Computed values

When a (110)-oriented AlMn3 surface (space group Fm-3m, No. 225) (4.0 Å thick) is calculated with MACE-MPA-0 (machine-learned potential) (remark: not the ground state), the surface energy is 1.88 J/m².

We ran PBE+D3(BJ) on WNbTaSe6 (space group Cm, No. 8) and found that its density is 8.357 g/cm³, its mean distance to the nearest neighbour is 2.561 Å, its lattice constant a is 15.89 Å, its lattice constant b is 3.375 Å, its lattice constant c is 7.355 Å and its β of the conventional cell is 110.2 °.

We ran PBEsol on the neutral gallium vacancy in CuPt-ordered GaAlAs2 (space group R3m, No. 160) (28 atoms per supercell, pure elements as reference) (remark: doubtful: it includes the strain energy of another functional's geometry) and found that its formation energy is 3.54 eV.

When the neutral sulfur vacancy in a sheet of Sb2STe2 (35-atom simulation cell) is calculated with PBE (remark: doubtful), the electron affinity is 4.77 eV.

We ran PBE on a (110)-oriented zincblende cuprous chloride surface (11.5 Å thick) (remark: doubtful: the cells may differ in a second way, such as a distortion that only some of them made, so their differences needn't come from the stated change) and found that its ionization energy is 5.35 eV.

We ran r2SCAN+rVV10 on a (11-20)-oriented PbTaSe2 surface (space group P-6m2, No. 187) (8.5 Å thick) (remark: doubtful: it includes the strain energy of another functional's geometry) and found that its surface energy is 1.08 J/m².

We ran PBEsol on TiCsI2Cl (space group P4/mmm, No. 123) and found that its magnetic moment is 0.40 μB per atom.

When a sheet of α-GeSe (space group Pnma) (3 layers) is calculated with rev-vdW-DF2, the mean distance to the nearest neighbour is 2.562 Å, the height between the outermost atoms is 13.67 Å and the mean spacing of the layers is 5.541 Å.

When BiSbSTe2 (space group Cm) is calculated with PBEsol (remark: without LO-TO splitting), the highest zone-center phonon is 213 cm⁻¹.

When molybdenum(IV) telluride (space group Pa-3, No. 205) is calculated with PBE, the calculated band gap is 0.00 eV. Measurements on MoTe2 (2H hexagonal, P63/mmc) find a band gap of 0.83 eV.

When a (100)-oriented marcasite-type ruthenium ditelluride surface (8.0 Å thick) is calculated with PBE, the work function is 4.61 eV.

We ran TPSS on Be2KBO3F2 (space group R32, No. 155) and found that its calculated widest gap near the Fermi level is 6.714 eV and its calculated gap between filled and empty levels is 6.714 eV. Experimentally, it has an optical gap of 8.43 eV (UV absorption edge).

We ran PBEsol on a (0001)-oriented hcp copper surface (16.6 Å thick) and found that its mean distance to the nearest neighbour is 2.514 Å, its distance between the film's outermost nuclei is 14.50 Å and its shortest distance between two atoms is 2.514 Å.

When Ga2PN (space group P3m1) is calculated with r2SCAN, the density of states within about 0.4 eV of the Fermi level is 0.060 states/eV per atom.

We ran PET-OMat-S (machine-learned potential) on Fe6Co5Ni (space group Cmmm) and found that its formation energy is -0.03 eV per atom.

We ran PBE on a 2D slab of PtSnS4 (space group C2/m, No. 12) (1 ML) (remark: doubtful: it includes the strain energy of another functional's geometry) and found that its formation energy is -0.38 eV per atom.

When TiCoLi2O4 (space group C2/m, No. 12) is calculated with PBE, the volume is 9.2 Å³ per atom.

When tin substituting for aluminum (site 2 of 3) in AlGaN2 (space group Cm, No. 8) (16.7% Sn doping) is calculated with vdW-DF2, the calculated widest gap near the Fermi level is 2.335 eV and the calculated gap between filled and empty levels is 0.000 eV.

When 3R-CuInO2 is calculated with LDA+U, the calculated band gap is 1.17 eV.

When GeSn3O8 (space group R3m) is calculated with rigid-ion Morse (force field), the volume is 26.7 Å³ per atom.

When arsenic substituting for selenium (site 1 of 6) in NbTaPdSe6 (space group Cm, No. 8) (substitution level 1/30) is calculated with rev-vdW-DF2, the density of states within about 0.4 eV of the Fermi level is 0.261 states/eV per atom.

We ran PBE on neutral interstitial lithium in GeSiN2O (space group P21, No. 4) (30 atoms per supercell, pure elements as reference) (remark: doubtful: it includes the strain energy of another functional's geometry) and found that its formation energy is 0.47 eV.

We ran SevenNet-l3i5 (machine-learned potential) on AgCsO (space group I4/mmm, No. 139) and found that its bulk modulus is 23 GPa.

We ran PET-OMat-S (machine-learned potential) on the neutral nitrogen vacancy (site 1 of 2) in beta-tin(IV) nitride (Sn-rich limit, 28-atom supercell) and found that its formation energy is 1.25 eV.